First-principles data

With BLYP, we obtain for monoclinic MgPb2SnSe2S2 (space group P2/m) (remark: doubtful: the cell and its end members may not have kept one structure) an energy of mixing from MgPb2SnS4 and MgPb2SnSe4 in the P2/m structure of 17.84 meV/atom. Calculations on rhombohedral Li2AgBiCl6 (space group R3) with DFT (PBEsol) yield a mean electron mass of 0.78 m_e. With DFT-LDA, we obtain for rhombohedral TiSnPtS6 (space group R3) a hole mass (harmonic mean over directions) of 1.004 m_e. With HSE06+BSE, we obtain for CdI2-type SiS2 (space group P-3m1) (+1% uniaxial strain along [11-20], other dimensions held) a binding energy of the lowest direct exciton of 0.341 eV. With r2SCAN meta-GGA, we obtain for trigonal SnGe5Se5Te (space group P3m1) an energy of formation of -0.17 eV/atom. Calculations on rhombohedral InAl4NAs4 (space group R3m) with PET-MAD-S 1.6 (machine-learned potential) yield a volume of 21.2 Å³/atom. Calculations on RbTaF6 (space group Fm-3m) (+2% uniaxial strain along [001]) with r2SCAN meta-GGA yield an energy relative to the unstrained cell of 1.016 meV/atom and a uniaxial stress, positive in tension of 0.574 GPa. Calculations on tetragonal AgCuCdSiTe4 (space group I-4) (+2% biaxial strain in the (110) plane, other dimensions held) with r2SCAN+SOC yield a calculated band gap of 0.31 eV. Calculations on CsNa2P (space group R-3m) with DFT (PBEsol) yield a shear modulus (Hill average) of 10.08 GPa, a Young's modulus (Hill average) of 24.45 GPa, an elastic constant C11 of 50.58 GPa, an elastic constant C12 of 12.31 GPa and an elastic constant C13 of 1.36 GPa. With HSE06 hybrid DFT, we obtain for trigonal CV2 (space group P-3m1) (+1.8% shear strain between [0001] and [1-100]) a calculated band gap of 0.00 eV. Experimentally, unstrained VC0.5 (alloy, orthorhombic, Pbcn) has a band gap of 0 eV (a metal, no gap). With GFN1-xTB (tight binding), we obtain for cubic Ir7Cu (space group Fm-3m) a shear modulus (Hill average) of 93.40 GPa, a Young's modulus (Hill average) of 241.0 GPa, an elastic constant C11 of 289.2 GPa, an elastic constant C12 of 142.1 GPa, an elastic constant C44 of 109.6 GPa and a Poisson's ratio (Hill average) of 0.290. With MACE-MPA-0 (machine-learned potential), we obtain for orthorhombic Ru2IrNi (space group Pmm2) (remark: without LO-TO splitting) a top optical phonon of 184 cm-1. Calculations on trigonal Ce2O2Se (space group P-3m1) (on the lattice of Ce2O2S) with LDA+U yield a largest spin moment on one atom of 0.894 μB. Calculations on Ga4In (space group C2/m) with OFR2 yield a calculated band gap of 0.00 eV. With r2SCAN meta-GGA, we obtain for trigonal BaCu2GeS4 (space group P3121) (at 1 GPa) a calculated smallest direct gap of 1.526 eV. In the lab, BaCu2GeS4 (P3121) at ambient pressure shows a band gap of 2.47 eV (powder). Calculations on monoclinic Mg2Cd2Zn2SO5 (space group C2) with DFT-LDA (remark: doubtful: it includes the strain energy of another functional's geometry) yield an energy of formation of -1.67 eV/atom.